Hf5Zr3O4 (space group Cm)
functional: DFT-r2SCAN
cell volume per atom: 15 Å³/atom

HfZrRh2Sb2 (space group R3m)
functional: LAK
cell volume per atom: 21 Å³/atom

CaCu2Sn2 (space group C2/m), -0.5% uniaxial strain parallel to [001]
functional: DFT-PBEsol
cell volume per atom: 21 Å³/atom

Sc3AlO6 (space group P-3m1)
functional: SevenNet-l3i5 (machine-learned potential)
cell volume per atom: 12 Å³/atom

AgIn3Sb2Te2 (space group P-4m2), (001) biaxial strain, ε = +2%
functional: optB88-vdW
cell volume per atom: 37 Å³/atom

alpha-PbO2-type titanium dioxide, (001) biaxial strain, ε = -0.5%
functional: DFT-r2SCAN
cell volume per atom: 10 Å³/atom
observed: unstrained TiO2 (P42/mnm): volume 10.38 Å³/atom (diffraction)

CuCd2InSe4 (space group Cm)
functional: DFT-PBEsol
cell volume per atom: 26 Å³/atom

Al3P2As (space group Imm2)
functional: DFT-PBEsol
cell volume per atom: 21 Å³/atom

LiBeAs (space group P4/nmm), (100) biaxial strain, ε = -3%
functional: r2SCAN+D3(BJ)
cell volume per atom: 13 Å³/atom
observed: unstrained LiBeAs (P4/nmm): volume 14.57 Å³/atom (diffraction)

GePb3SiC4Sn (space group P1)
functional: DFT-r2SCAN
cell volume per atom: 18 Å³/atom

Ag4SnBi (space group P4/mmm)
functional: PET-OMat-S (machine-learned potential)
cell volume per atom: 21 Å³/atom

PH2F3 (space group Cmcm), at 1 GPa
functional: r2SCAN+D3(BJ)
remark: doubtful: it relaxed to a cell whose proportions differ from the given one's by over 8%
cell volume per atom: 10 Å³/atom

AlTiTa (space group P4/nmm)
functional: SG4
cell volume per atom: 17 Å³/atom

Ge2Si (space group P-3m1)
functional: Tersoff (force field)
cell volume per atom: 22 Å³/atom

SrHfPt (space group P4/nmm)
functional: LAK
cell volume per atom: 28 Å³/atom

AcLuTe3 (space group Cmcm)
functional: r2SCAN+D3(BJ)-ATM
cell volume per atom: 34 Å³/atom